r²SCAN gives Pb4IF7 [No. 63] a calculated direct band gap of 3.76 eV.

Measurements on LiNbO3 (R-3) find a volume of 11.26 Å³/atom (diffraction). HSE06 predicts that ilmenite-type lithium metaniobate [No. 148] has an average volume per atom of 11.2 Å3/atom.

r2SCAN+rVV10 predicts that CoCs2I4 [No. 62] has an average volume per atom of 44.5 Å3/atom.

r2SCAN+rVV10 gives MgTl2Br4 [No. 139] a heat of formation of -1.24 eV atom⁻¹.

r2SCAN+U gives LiMoF4 [C2221] a magnetic moment of 0.00 μB/atom.

r2SCAN+rVV10 gives CrPbRb2Cl6 [No. 2] a magnetic moment of 0.00 μB/atom.

r²SCAN predicts that InTlBr2 [No. 38] has an average volume per atom of 33.5 Å3/atom.

Measurements on RbCl (Fm-3m) find a band gap of 8.5 eV. HSE06 predicts that rock-salt rubidium chloride [No. 225] has a calculated direct band gap of 6.35 eV.

HSE06 predicts that SnSr2S4 [No. 40] has a calculated E_gap of 3.59 eV.

Experiment gives MnSO4 (Cmcm) a formation enthalpy of -254.6 kcal/mol, or -1.8401 eV/atom (298 K, evaluated from literature data). PBE predicts that MnSO4 (manganous sulfate) [No. 9] has a heat of formation of -1.39 eV atom⁻¹.

In the lab, Sr2GeSe4 (Ama2) shows a density of 4.66 g/cm³ (orthorhombic, calculated from lattice parameters). PBE gives γ-Sr2GeSe4 a density ρ of 4.45 g/cm^3, a decomposition energy ΔE_d (compound minus competing phases) of -10 meV atom⁻¹ and a cohesive energy of 3.80 eV atom⁻¹.

r²SCAN predicts that ScFe2P2 [I4/mmm] has a heat of formation of -0.85 eV atom⁻¹.

r2SCAN+rVV10 predicts that LaOS [No. 64] has a density ρ of 5.36 g/cm^3, a decomposition energy ΔE_d (compound minus competing phases) of -1 meV atom⁻¹ and a cohesive energy of 6.33 eV atom⁻¹.

DD-r2SCANH with spin-orbit coupling gives PdCl3 (palladium(III) chloride) [No. 5] a DD-r²SCANH E_g(min. direct) − E_g(fundamental) of 0.06 eV.

r²SCAN predicts that Au2ReSc3 [No. 164] has an average volume per atom of 18.4 Å3/atom.

r2SCAN+rVV10 gives CrOF [No. 29] an average volume per atom of 10.2 Å3/atom.

r2SCAN+rVV10 predicts that In2Mg2Se5 [No. 44] has a density ρ of 4.42 g/cm^3, a decomposition energy ΔE_d (compound minus competing phases) of 45 meV atom⁻¹ and a cohesive energy of 3.48 eV atom⁻¹.

r²SCAN gives Pt3MgLi2O8 [No. 166] a magnetic moment of 0.00 μB/atom.

When Mg3As2 (cubic, Ia-3) is measured, the band gap is 2.6 eV. r2SCAN+rVV10 predicts that trigonal trimagnesium diarsenide has a calculated direct band gap of 1.70 eV.

r2SCAN+rVV10 gives TiVO4 [Cmc21] (remark: the magnetic order is undecided) a maximum local magnetic moment of 0.79 μ_B.

r2SCAN+U gives PdCoCs2F6 [No. 123] a density ρ of 5.69 g/cm^3 and a decomposition energy ΔE_d (compound minus competing phases) of 16 meV atom⁻¹.

PBE gives CrGaSe3 [No. 62] a heat of formation of -0.58 eV atom⁻¹.

GW (G₀W₀@r2SCAN) predicts that YOBr (yttrium oxide bromide) [No. 129] (start: r²SCAN) has a calculated E_gap of 6.76 eV.

rev-vdW-DF2 gives ZrSrN2 [No. 166] a heat of formation of -1.53 eV atom⁻¹.

Experiment gives BaF2 (Pnma) a density of 5.409 g/cm³ (orthorhombic). Experiment gives BaF2 (Fm-3m) a smallest direct gap of 11.0 eV (far-UV reflectance). HSE06 gives orthorhombic BaF2 [Pnma] a calculated direct band gap of 9.11 eV, a density ρ of 5.34 g/cm^3 and a decomposition energy ΔE_d (compound minus competing phases) of 40 meV atom⁻¹.

r²SCAN gives TlVO3 (thallium(I) metavanadate) [No. 57] an average volume per atom of 16.7 Å3/atom.

r²SCAN predicts that Bi2Mg2Sr [No. 164] has a magnetic moment of 0.00 μB/atom.

PBE predicts that NbBr4 [C2/m] has a magnetic moment of 0.00 μB/atom.

r2SCAN+rVV10 predicts that VNbF6 [No. 14] has a heat of formation of -3.20 eV atom⁻¹.

r2SCAN+rVV10 gives Sr2CdI6 [P-31m] an average volume per atom of 42.5 Å3/atom.

DD-r2SCANH with spin-orbit coupling gives Sc2Sr3O5Cl2 [No. 139] a calculated E_gap of 7.21 eV.

r2SCAN+rVV10 gives AlMnSb2O6 [No. 2] a maximum local magnetic moment of 3.20 μ_B, a magnetization of 0.00 T and a min(E_non-FM) − E_FM of -25.9 meV per magnetic atom.